formula; symmetry; system; functional; computed electronic band gap [eV]; lab value
Al2 Ga2 N1 P3; Cm; ε_biax = +1% in the (100) plane; HSE06 hybrid DFT; 1.1; -
Ag3 Ba1 Ca2 O6; C2/m; at the lattice parameters of BaSr2Ag3O6; DFT-LDA; 0.0; -
Al4 Mn1 Ni2; R-3m; -; BEEF-vdW; 0.0; -
Mn2 S8 Ti1 V1; P1; -; rVV10; 0.0; -
Cl2 O2 Se1; Fdd2; at 4 gigapascals; HSE06+D3; 4.2; -
NaCuMnTeSe; P3m1; -; HSE06 hybrid DFT; 0.8; -
Ag3 Mn1; P4/mmm; shear strain of +3.6% between the [110] and [001] directions; PBEsol+DMFT; 0.0; -
Ge1 La2 O7 Ti1; Cmc21; -; DFT-LDA; 2.4; -
C7H8S; P21; -; rVV10; 3.4; -
Cd2 Pb1 S1 Te2; Imm2; ε_biax = +1% in the (001) plane; DFT-LDA; 0.9; -
As1 Ba1 Na1; P-62m; -; HSE06 hybrid DFT; 1.4; -
Fe1 Ni5; Cmmm; +4.5% axial strain in the [001] direction; DFT (PBEsol); 0.0; -
Co1 Fe3 Ir1 Pd1; P3m1; -; HISS; 0.0; -
3R-GaSe; -; +1% axial strain in the [11-20] direction; HSE06+D3; 1.8; unstrained GaSe (R3m): band gap = 2.01 eV (295 K, photoluminescence peak)
ordered Zr0.5Ti0.5Pt5P; I4/mmm; -; r2SCAN meta-GGA; 0.0; -
Pd1 Se1 Si1; Pca21; at the lattice parameters of PdSiS; HSE06 hybrid DFT; 0.7; -
C20H8O2; P21/c; -; HSE06+D3; 2.5; -
As1 Ba2 F2 Sb1 Zn2; P4mm; -; CAM-B3LYP; 2.7; -
Co1 Ni16 Ru1; C2/m; -; HSE12s; 0.0; -
Ag1 Sb1 Te2; Cmmm; -; HSE12; 0.0; Ag1 Sb1 Te2 (Fm-3m): band gap = 0.01 eV (very narrow gap, indirect)
3R-MoS2; -; shear strain of +2.25% between the [11-20] and [0001] directions; TASK; 1.3; -
Pt1 Se3 Te1 V1; Cm; +3% equibiaxial strain in (100), other strain components zero; PBEsol+DMFT; 0.0; -
Ba4 Pt1; Pm-3m; ε_biax = +0.75% in the (001) plane; optB88-vdW; 0.0; -
CuHg2GaSe4; Ama2; -; HSE06 hybrid DFT; 0.4; -